At the a Pourbaix diagram (r2SCAN, with tabulated energies of ions and oxides) level, ilmenite-type ZnGeO3 (R-3, No. 148) (pH: 7) shows a Pourbaix decomposition energy at pH 7 and 1.23 V of 0.04 eV/atom, a dissolved plus gaseous atom fraction on an O- and H-free basis (pH = 7, E = 1.23 V) of 100 % and a PBR based on oxygen-containing solid products (pH 7, 1.23 V) of 0.0.